Calculated properties

## trigonal IrRh2 [No. 164], (0001) biaxial strain ε = -1.6% (a {111} plane of the underlying cubic structure)
DFT-PBE results
lattice constant a: 2.675 Å
lattice constant c: 6.717 Å

## trigonal MgCdZnO3 [No. 164]
DFT-PBE results
elastic constant C13: 93.88 GPa
elastic constant C33: 266.6 GPa
elastic constant C44: 55.61 GPa
Poisson's ratio (Hill average): 0.322

## CdI2-type hafnium(IV) sulfide, two-dimensional (2D) nanosheet, N = 3 layers
PBE+D3(BJ) results
cleavage energy: 0.42 J/m²

## Mn2FeSn [Ama2]
MACE-MPA-0 (machine-learned potential) results
lowest optical phonon at the zone centre (negative if imaginary): 80.50 cm⁻¹

## cubic tellurium (111) [No. 221], film thickness 10.9 Å
DFT-PBEsol results
remark: doubtful
density of states within about 0.2 eV of the Fermi level: 0.161 states/eV per atom

## monoclinic InGaSc2O6 [No. 8]
DFT-PBE results
mean electron mass: 0.39 electron masses

## monoclinic RuCoNi (100) [No. 11], film thickness 8.7 Å
DFT-PBE results
work function: 4.72 eV

## tetragonal copper monoxide [No. 131]
PBE+D3(BJ) results
density of states within about 0.2 eV of the Fermi level: 0.561 states/eV per atom
mean Fermi velocity: 2.937 10⁵ m/s

## cubic cobalt sulfoantimonide (001) [No. 198], film thickness 5.8 Å
revPBE results
electron affinity: 4.06 eV

## In3GaSe3S [P3m1], neutral Ga vacancy, 32-atom cell, from the pure elements
PET-OMat-S+D3(BJ) (machine-learned potential) results
defect formation energy: 1.99 eV

## L12 FePd3 [Pm-3m], (111) surface, 8.8 Å film
PET-OMat-S (machine-learned potential) results
surface energy: 1.43 J/m²

## zinc blende gallium mononitride (110), film thickness 8.0 Å
LAK results
remark: doubtful: it includes the strain energy of another functional's geometry
surface energy: 1.95 J/m²

## rhombohedral NaCrSe2 (11-20) [No. 166], film thickness 3.8 Å
DFT-PBE results
surface energy: 0.41 J/m²

## t-lanthanum orthoniobate (001), film thickness 5.9 Å
DFT-PBEsol results
electron affinity: 2.68 eV

## reidite (zirconium(IV) silicate) [No. 88]
HSE06@PBE results
theoretical band gap: 6.35 eV
observed: ZrSiO4 (phase not stated): band gap 6.5 eV

## trigonal NbMo2 [No. 164]
DFT (LDA) results
density of states within about 0.4 eV of the Fermi level: 0.568 states/eV per atom

## rock-salt NbC [Fm-3m], (110) surface, 12.6 Å film
DFT-PBE results
work function: 3.90 eV
observed: NbC (Fm-3m): work function 4.02 eV (298 K)

## Ag2NiSn [P4/nmm], neutral Ag vacancy (13-fold site), 32-atom cell
DFT-PBEsol results
density of states within about 0.4 eV of the Fermi level: 0.485 states/eV per atom

## monoclinic zirconium triselenide [No. 11]
DFT-r2SCAN results
remark: doubtful: it includes the strain energy of another functional's geometry
energy of formation: -1.22 eV per atom

## Sc2Sb6SeSTe10, two-dimensional (2D) nanosheet
DFT-PBEsol results
mean distance to the nearest neighbour: 2.828 Å
height between the outermost atoms: 7.412 Å
lattice constant a: 7.383 Å
lattice constant b: 8.152 Å
mean distance from Se to its 3 nearest neighbours: 2.786 Å
mean distance from S to its 3 nearest neighbours: 2.641 Å

## orthorhombic TiMoCu2 (100) [No. 31], film thickness 4.4 Å
DFT-PBE results
density of states within about 0.2 eV of the Fermi level: 0.840 states/eV per atom

## orthorhombic CdBe4SSe4 [No. 44], neutral missing Be atom (v_Be) (next to 4 Se), 30 atoms per supercell, pure elements as reference
DFT-PBE results
defect formation energy: 3.40 eV

## Zn3P2S8 [P-4n2]
DFT-HSE06 results
theoretical widest gap near the Fermi level: 3.408 eV
theoretical gap between filled and empty levels: 3.408 eV
observed: band gap 3.12 eV (optical)

## hexagonal trilithium phosphide, (0001) biaxial strain, ε_∥ = +2%
DFT (LDA) results
theoretical widest gap near the Fermi level: 0.720 eV
theoretical gap between filled and empty levels: 0.720 eV

## Bi3SbTe6 [Cm], sheet, 1 layer
rev-vdW-DF2 results
electron affinity: 4.54 eV

## LiSbSe2, Sb-site Sn (Sn_Sb) in a sheet, doped with 12.5% tin, biaxially strained in-plane by +1%
DFT-PBEsol results
remark: doubtful: the k-mesh, or the interpolation on it, may be too coarse
height between the outermost atoms: 8.758 Å
mean distance from the doped site to its nearest neighbour: 2.576 Å

## monoclinic ordered Bi4Te1.5Se1.5 [No. 12]
DFT-PBE results
mean distance from Bi to its 3 nearest neighbours: 3.039 Å

## Sn3Se5S [R3]
PBE+D3(BJ) results
energy of formation: -0.40 eV per atom

## GaAl5N6 [P31m], O substituting for N (site 3 of 3), 5.56% O
DFT-r2SCAN results
theoretical widest gap near the Fermi level: 4.107 eV
theoretical gap between filled and empty levels: 0.000 eV

## trigonal Co2GaAl2 [No. 156], Al-site Si (Si_Al) (6-fold site), 1-in-12 replacement
DFT (LDA) results
density of states within about 0.4 eV of the Fermi level: 0.700 states/eV per atom

## Zr3CN [R3c], O substituting for N, 1 in 6
DFT-r2SCAN results
lattice constant a: 5.702 Å
lattice constant c: 15.94 Å
mean distance from the doped site to its 6 nearest neighbours: 2.327 Å
change in volume per atom: -0.059 %

## monoclinic ordered Ga0.25Al0.75N [No. 8]
DFT-PBE results
theoretical band gap: 3.35 eV
observed: Ga0.25Al0.75N (alloy, P63mc): band gap 5.2 eV (film, doped, 295 K, photoluminescence)